Crystal  Symmetry  Case  Method  Volume [A^3/atom]  measured
Fr2IBr5  Fmmm  -  r2SCAN+rVV10  41.5  -
Ca2LaLuO5  R3m  -  r²SCAN  14.5  -
Na5SiAs3  C2/m  no spin  PBE  25.5  Na5SiAs3 (P21/c): volume = 23.03 Å³/atom (diffraction)
Na4Cu4Se3S  P63/mmc  -  r²SCAN  19.4  -
Fe5Rh3  Im-3m  -  PBE  13.2  -
La9Rh2Te8  R-3m  -  r²SCAN  32.3  -
TlTe  P-62m  -  r2SCAN+rVV10  38.9  TlTe (I4/mcm): volume = 32.37 Å³/atom (diffraction)
Ca(OH)2  Pmn21  -  r2SCAN+D3  10.2  Ca(OH)2 (P-3m1): volume = 10.96 Å³/atom (diffraction)
NaFeSe2  Pna21  -  r2SCAN+rVV10  24.5  -
CsCoHfI7  R3m  -  PBE  43.8  -
MnPdTe  P4/nmm  -  r2SCAN+rVV10  19.5  -
YKrCl3  Pm-3m  -  r2SCAN+rVV10  29.4  -
Rh2VAl  Fm-3m  -  PBE  13.9  -
zinc-blende GaSb  F-43m  -  r²SCAN  28.8  -
moschelite (HgI)  -  -  vdW-DF3-opt2  35.1  volume = 34.92 Å³/atom (150 K, diffraction)
CsCu3OTe  P3m1  -  r²SCAN  27.0  -
Li2Ti2WOF14  C2  -  r2SCAN+rVV10  12.0  -
Y4MnCr3O14  R-3m  -  r2SCAN+U  11.2  -
BaGa2Te4  I422  -  r2SCAN+rVV10  34.8  -
CaRh6As4  R-3m  -  r²SCAN  15.7  CaRh6As4 (P-6m2): volume = 15.33 Å³/atom (diffraction)
RbGaSnTe4  I222  -  r2SCAN+rVV10  38.6  -
KMnHO  I212121  -  r2SCAN+rVV10  15.2  -
In2HfWO8  P2  -  r2SCANh  12.2  -
Hg3Au2S4  C222  -  r2SCAN+rVV10  24.6  -
CsHgOF  P21/m  -  HSE06  29.3  -
LiTl(CO3)2  R-3  -  r²SCAN  10.4  -
AgPt3O4  Pm-3n  -  r²SCAN  11.9  -
SnP2Se6  R3  -  rev-vdW-DF2  25.8  -
Ni3TeO6  R-3  -  r2SCAN+U  10.9  Ni3TeO6 (R3): volume = 10.34 Å³/atom (diffraction)
Cs2KCeI6  Fm-3m  -  r2SCAN+U  53.8  -
PaBeSi  P63/mmc  -  r²SCAN  17.2  -
IrO3  R-3c  -  r²SCAN  10.6  -